Calculated properties

Task: estimate the MACE-MPA-0 (machine-learned potential) result for TiNi$_2$SiGe (P4/mmm, #123) (2 + 2 superlattice).
Answer: compression modulus 174 GPa

Task: estimate the MVS result for CeAuGe (P6$_3$mc, #186) (remark: doubtful: the cells may be in different spin or electronic states, so their differences needn't come from the stated change).
Answer: maximum atom-resolved spin moment 1.065 μ_B
In the lab, CeAuGe (P63mc) shows an ordered moment of 1.1 μB (for Ce, neutron powder diffraction).